At the PBE level, Cd2SnSSe2 in #107 (using the Pb2SnSSe2 cell parameters) shows a calculated E_gap of 0.00 eV.

According to GW (G0W0@PBE), KLiTe in #129 has a calculated E_gap of 3.94 eV.

According to PBEsol, InAl2AsSb2 in #119 (using the GaAl2AsSb2 cell parameters) has a calculated E_gap of 0.45 eV.

At the r²SCAN level, HfNbC2 in P4/mmm shows a calculated E_gap of 0.00 eV.

According to GW (G0W0@PBE), zinc blende AlAs in #216 (uniaxially strained by -0.5% along [001]) has a calculated E_gap of 1.97 eV. Experiment gives unstrained AlAs (cubic, F-43m) a band gap of 2.16 eV (indirect).

According to GW (G0W0@PBE), CaF2 in Fm-3m has a calculated E_gap of 10.62 eV. Experiment gives it a band gap of 12.0 eV (298 K).

According to PBEsol, Sr2Si in #62 has a calculated E_gap of 0.25 eV.

At the HSE06 level, antifluorite Na2Se shows a calculated E_gap of 3.02 eV.

According to LDA, BaPb2P2 in P-3m1 has a calculated E_gap of 0.00 eV.

According to HSE06@PBE, In2GaN3 in #164 has a calculated E_gap of 1.37 eV.

According to PBEsol, alpha-NaCoO2 (pressure: 7.5 GPa) has a calculated E_gap of 0.91 eV.

At the GW (G0W0@PBE) level, zinc blende ZnSe in #216 shows a calculated E_gap of 2.38 eV. As measured, ZnSe (F-43m) has a band gap of 2.67 eV (cubic, 300 K).

According to HSE06@PBE, HfSiC2 in P3m1 (+3% uniaxial strain along [1-100], other dimensions held) has a calculated E_gap of 2.13 eV.

At the revPBE+D3 level, CsO in #194 shows a calculated E_gap of 2.11 eV.

According to HSE06@PBE, Ga3AlN4 in I-42m has a calculated E_gap of 3.64 eV. Measurements on Ga3AlN4 (alloy, P63mc) find a band gap of 3.95 eV (film, 106 nm, 300 K, spectroscopic ellipsometry).

According to HSE06@PBE, BeTe in #216 ((001) biaxial strain, ε = +0.75%) has a calculated E_gap of 2.48 eV. Experimentally, unstrained BeTe (F-43m) has a band gap of 2.8 eV (indirect).

According to LDA, wurtzite AlN in P63mc has a calculated E_gap of 4.19 eV. In the lab, it shows a band gap of 6.0 eV (wurtzite, 300 K).

At the HSE06 level, Mg2FeH6 in Fm-3m shows a calculated E_gap of 4.24 eV.

According to GW (G0W0@PBE), BeCdSSe in #156 has a calculated E_gap of 2.06 eV.

According to WC, zinc-blende InP in F-43m (at 4 GPa) has a calculated E_gap of 0.83 eV. Measurements on InP (zincblende, F-43m) at ambient pressure find a band gap of 1.42 eV (direct).

According to HSE06@PBE, BaCd2P2 in #164 has a calculated E_gap of 1.50 eV. In the lab, it shows a band gap of 1.46 eV (powder, photoluminescence).

According to PBE0, zinc blende ZnTe (+1% biaxial (001) strain at constant perpendicular cell length) has a calculated E_gap of 2.77 eV. In the lab, unstrained ZnTe (cubic, F-43m) shows a band gap of 2.28 eV (300 K, direct).

At the PBE level, shandite Rh3Sn2S2 in #166 shows a calculated E_gap of 0.00 eV.

According to LDA, BaLi5 in #191 has a calculated E_gap of 0.00 eV.

According to PW91, NiAgAl in #107 has a calculated E_gap of 0.00 eV.

At the HSE06 level, KZnAs in P63/mmc shows a calculated E_gap of 1.27 eV.

According to HSE06@PBE, alpha-MgH2 in P42/mnm (at 5 GPa) has a calculated E_gap of 4.86 eV.

According to HSE06@PBE, PdMgF6 in #148 has a calculated E_gap of 4.19 eV.

At the r²SCAN level, C15 TaBe2 shows a calculated E_gap of 0.00 eV.

At the PBEsol level, ZrNb2B6 in R-3m shows a calculated E_gap of 0.00 eV.

At the HSE06 level, HfO2 in I41/amd (on the lattice of TiO2) shows a calculated E_gap of 6.14 eV. In the lab, unstrained HfO2 (monoclinic, P21/c) shows a band gap of 5.7 eV.

At the PBEsol level, ZrWC2 in #187 shows a calculated E_gap of 0.00 eV.